{"compound": "ordered AlAs0.5Sb0.5", "space_group": "R3m", "method": "PBEsol", "volume per atom [Å³/atom]": 26.0}
{"compound": "Sr2S3", "space_group": "P-1", "method": "PET-MAD-S 1.6 (machine-learned potential)", "volume per atom [Å³/atom]": 26.3}
{"compound": "Nb4P5", "space_group": "I4/m", "system": "+1% (001) biaxial strain", "method": "r2SCAN", "volume per atom [Å³/atom]": 17.4}
{"compound": "NiCo6Ge", "space_group": "P-6m2", "system": "-0.75% (0001) biaxial strain", "method": "vdW-DF2", "volume per atom [Å³/atom]": 11.9}
{"compound": "LiCuSe", "space_group": "P6_3/mmc", "method": "LDA", "volume per atom [Å³/atom]": 15.7}
{"compound": "SbNO2F6", "space_group": "Cmmm", "method": "r²SCAN+D3(BJ)", "remark": "doubtful", "volume per atom [Å³/atom]": 12.9}
{"compound": "MnPtNiGa", "space_group": "F-43m", "system": "at p = 12 GPa", "method": "PBEsol", "volume per atom [Å³/atom]": 12.5}
{"compound": "Y8C2BiP3", "space_group": "Amm2", "method": "PBEsol", "volume per atom [Å³/atom]": 22.6}
{"compound": "Y3CoC4", "space_group": "C2/m", "method": "r2SCAN", "volume per atom [Å³/atom]": 14.4}
{"compound": "Sr2GaP2O8F2", "space_group": "P2_1/c", "system": "+1.5% (001) biaxial strain", "method": "r2SCAN", "volume per atom [Å³/atom]": 13.0}
{"compound": "Mg2ZnAl", "space_group": "P2_1/m", "system": "P21/m site ordering, fraction of unlike pairs = 0%", "method": "PBEsol", "volume per atom [Å³/atom]": 18.6}
{"compound": "Co3Pt", "space_group": "I4/mmm", "method": "MACE-MPA-0 (machine-learned potential)", "volume per atom [Å³/atom]": 12.3}
{"compound": "ordered Ga0.5Al0.5As0.5Sb0.5", "space_group": "P3m1", "method": "LDA", "volume per atom [Å³/atom]": 25.3}
{"compound": "L12 Pt3Al", "system": "+1.6% (110) biaxial strain", "method": "MEAM (force field)", "volume per atom [Å³/atom]": 14.7}
{"compound": "FeB-type TiSi", "space_group": "Pnma", "method": "PET-OMat-S (machine-learned potential)", "volume per atom [Å³/atom]": 14.9}
{"compound": "V5WRu4", "space_group": "P4/mmm", "method": "PBEsol", "volume per atom [Å³/atom]": 13.3}
{"compound": "α-MoB2", "method": "r2SCAN", "volume per atom [Å³/atom]": 8.7, "measured": "volume = 8.36 Å³/atom (diffraction)"}
{"compound": "W2GaC", "space_group": "R-3m", "method": "HSE12s", "volume per atom [Å³/atom]": 13.1}
{"compound": "K2BiSbO4", "space_group": "C2", "method": "LDA", "volume per atom [Å³/atom]": 17.4}
{"compound": "PuNi3", "space_group": "Pm-3m", "method": "HSE12s", "volume per atom [Å³/atom]": 14.1, "measured": "PuNi3 (R-3m): volume = 14.64 Å³/atom (diffraction)"}
{"compound": "TiVS2Se2", "space_group": "P-3m1", "method": "rVV10", "volume per atom [Å³/atom]": 20.1}
{"compound": "ordered Cd0.5Hg0.25Zn0.25S", "space_group": "Pm", "system": "Pm site ordering, fraction of unlike pairs = 46%", "method": "WC", "volume per atom [Å³/atom]": 23.2}
{"compound": "In4Ga2Se5S", "space_group": "P3m1", "system": "-1.2% uniaxial strain along [1-100]", "method": "PET-MAD-S 1.6+D3(BJ) (machine-learned potential)", "volume per atom [Å³/atom]": 26.9}
{"compound": "WMoNi2", "space_group": "P4/mmm", "method": "rMS-RPBEl", "volume per atom [Å³/atom]": 13.0}
{"compound": "La2RhIn8", "space_group": "P4/mmm", "method": "PBEsol", "volume per atom [Å³/atom]": 24.4, "measured": "volume = 24.77 Å³/atom (293 K, diffraction)"}
{"compound": "In8Pb2AsP3", "space_group": "Pm", "method": "HSE06", "volume per atom [Å³/atom]": 25.2}
{"compound": "GdVO4", "space_group": "I4_1/amd", "system": "-2.4% strain applied along the [001] axis", "method": "r2SCAN", "volume per atom [Å³/atom]": 13.6, "measured": "unstrained GdVO4 (I41/amd): volume = 13.63 Å³/atom (diffraction)"}
{"compound": "Pt2TaTe6", "space_group": "C2/m", "method": "rev-vdW-DF2", "volume per atom [Å³/atom]": 26.9}
{"compound": "PbGe3O8", "space_group": "C2/m", "system": "+0.8% strain applied along the [010] axis", "method": "PBEsol", "volume per atom [Å³/atom]": 10.5}
{"compound": "Ag6AsPS8", "space_group": "Pm", "method": "PET-OMAD-S (machine-learned potential)", "volume per atom [Å³/atom]": 21.2}
{"compound": "Cd2PbSiP4", "space_group": "I-42m", "method": "PBEsol", "volume per atom [Å³/atom]": 23.6}
{"compound": "Zr3S3Se2Te", "space_group": "P3m1", "method": "rev-vdW-DF2", "volume per atom [Å³/atom]": 24.5}